Calculated properties

Within r²SCAN+D3, elpasolite BiNaCs₂Cl₆ is found to have a V/N of 31.4 Å^3/atom. As measured, it has a volume of 31.87 Å³/atom (298 K, diffraction).
Within evGW0, SnCdNa₂S₄ (C2, no. 5) (structure from r2SCAN with the rVV10 vdW correction) is found to have a calculated direct gap Eg^dir of 3.82 eV.
Within AM05, corundum-type Ti₂O₃ (R3̄c, no. 167) is found to have a V/N of 10.2 Å^3/atom. When it is measured, the volume is 10.44 Å³/atom (diffraction).
orthorhombic PdS₂ (Pbca, no. 61) was studied in PBE, where its a-axis length equals 5.490 Å, its unit-cell edge length b equals 5.584 Å and its unit-cell parameter c equals 8.813 Å. In experiments on it, a = 5.46, b = 5.541, c = 7.531 Å (powder, on the paper's own axes).
Li₂B₄O₇ (I4₁cd, no. 110) was studied in RPBE (remark: it relaxed far from the starting structure), where its static dielectric constant ε0 equals 5.6. Experimentally, Li2B4O7 (I41cd) has a static permittivity of 9.5 (single crystal, (110)-cut <001>-propagation SAW substrate).
InNd₄SbS₉ (P4₃2₁2, no. 96) was studied in rVV10, where its V/N equals 24.7 Å^3/atom. As measured, it has a volume of 23.53 Å³/atom (293 K, diffraction).
barite-type PbSO₄ was studied in PBEsol, where its formation energy equals -1.52 eV atom⁻¹. Experimentally, it has a formation enthalpy of -219.9 kcal/mol (BaSO4 type, 298 K).
BaN₆ (P2₁/m, no. 11) was studied in B3LYP, where its V/N equals 17.1 Å^3/atom.
PbVO₅SeF (Pbca, no. 61) was studied in rev-vdW-DF2, where its a-axis length equals 8.166 Å, its unit-cell edge length b equals 12.979 Å and its unit-cell parameter c equals 9.850 Å. Measurements on it find a = 8.147, b = 13.026, c = 9.812 Å (293 K, diffraction, on the paper's own axes).
BGO (Bi₄Ge₃O₁₂) was studied in RPBE, where its optical dielectric constant equals 4.35. Measurements on it find an electronic permittivity of 4.335 (cubic eulytite, single crystal, 300 K, IR reflectivity).
Ag2CrO4 (Pnma) (on the r2SCAN structure) was studied in DD-r²SCANH with spin-orbit coupling, where its calculated direct gap Eg^dir equals 2.72 eV.
Within HSE06, InSb₂Se₄Br (C2/m, no. 12) is found to have a calculated direct gap Eg^dir of 1.72 eV. In experiments on it, the band gap is 1.35 eV (UV-vis diffuse reflectance).
Within revPBE+D3, zinc-blende AlP is found to have an isotropic shear modulus of 46.8 GPa, an isotropic Young's modulus of 120 GPa, a Poisson's ratio (polycrystalline average) of 0.282, a single-crystal elastic constant C11 of 133 GPa, a single-crystal elastic constant C12 of 71.5 GPa and a single-crystal elastic constant C13 of 71.5 GPa.
Within HSEsol, gamma-tungsten oxide (W₁₈O₄₉) is found to have a magnetic moment per atom of 0.00 μB per atom.
Within PBE0, zinc-blende GaN (F-43m) is found to have a calculated direct gap Eg^dir of 3.69 eV. Measurements on it find a band gap of 3.3 eV (zincblende, 0 K).
Within SCAN, wurtz-kesterite SnZnLi₂Se₄ is found to have a V/N of 24.7 Å^3/atom. When it is measured, the volume is 24.45 Å³/atom (296 K, diffraction).
Within r²SCAN0, InZr₂C MAX phase is found to have a formation energy of -0.91 eV atom⁻¹.
pyrite-type MnSe₂ was studied in HSE06, where its V/N equals 22.4 Å^3/atom. In the lab, MnSe2 (Pa-3) shows a volume of 22.02 Å³/atom (diffraction).
fluorite CdF2 (Fm-3m) was studied in r²SCANh, where its static dielectric constant ε0 equals 7.8. Experiment gives it a static permittivity of 8.33 (fluorite, 298 K).
FeGe2 (I4/mcm) was studied in r²SCAN+D3 (remark: in its own antiferromagnetic order), where its magnetic moment per atom equals 0.00 μB per atom.
Within OFR2, hexagonal close-packed Lu is found to have a single-crystal elastic constant C33 of 99.8 GPa, a single-crystal elastic constant C44 of 33.0 GPa and a single-crystal elastic constant C66 of 34.1 GPa. Experiment gives it a C33 of 82.47 GPa (hcp, single crystal, 147.4 K), a C44 of 27.34 GPa (hcp, single crystal, 198 K) and a C66 of 29.12 GPa (hcp, single crystal, 77.2 K).
Within rVV10, V (Im-3m) is found to have a single-crystal elastic constant C33 of 265 GPa, a single-crystal elastic constant C44 of 28.4 GPa and a single-crystal elastic constant C66 of 28.4 GPa. In experiments on it, the C44 is 42.6 GPa (bcc, 298 K).
Within LDA, InLa₄SbS₉ (P4₁2₁2, no. 92) is found to have a V/N of 23.5 Å^3/atom. Measurements on InLa4SbS9 (P41212) find a volume of 24.90 Å³/atom (293 K, diffraction).
Within r²SCAN with independent particles and G0W0's gap, ZrO₂ (P4₂/nmc, no. 137) (geometry: r2SCAN) is found to have an optical dielectric constant of 4.54. When it is measured, the electronic permittivity is 4.9 (tetragonal, orientation average).
geikielite (TiMgO₃) (geometry: r2SCAN) was studied in PBEsol-1/2, where its calculated band gap equals 5.09 eV. As measured, TiMgO3 (R-3) has a band gap of 3.7 eV (298 K).
Within rVV10, VInO₄ (Cmcm, no. 63) is found to have a V/N of 14.0 Å^3/atom. Experimentally, it has a volume of 13.53 Å³/atom (diffraction).
Within r²SCAN+D4, Bi2MnTe4 (R-3m) is found to have a single-crystal elastic constant C33 of 34.1 GPa, a single-crystal elastic constant C44 of 15.8 GPa and a single-crystal elastic constant C66 of 23.1 GPa.
Within LAK, marcasite-type OsSb₂ is found to have a V/N of 22.7 Å^3/atom. Experimentally, it has a volume of 21.24 Å³/atom (298 K, diffraction).
Within r2SCAN, Mo₂BC (Cmcm, no. 63) is found to have an isotropic shear modulus of 195 GPa, a Poisson's ratio (polycrystalline average) of 0.255, a single-crystal elastic constant C11 of 559 GPa, a single-crystal elastic constant C12 of 213 GPa, a single-crystal elastic constant C33 of 586 GPa and a single-crystal elastic constant C66 of 184 GPa.
Within PBE+U, spinel Cr₂ZnS₄ (Fd3̄m, no. 227) is found to have a bulk modulus of 83 GPa. In the lab, it shows a bulk modulus of 96 GPa (300 K, synchrotron powder XRD in a diamond anvil cell with helium).
Within LC-ωPBE, LaOBr (P4/nmm, no. 129) (geometry: r2SCAN) is found to have a calculated direct gap Eg^dir of 10.45 eV. Experimentally, it has an optical gap of 5.35 eV (powder, diffuse reflectance edge).
Within LDA, CuSiO₃·H₂O dioptase is found to have a bulk modulus of 100 GPa.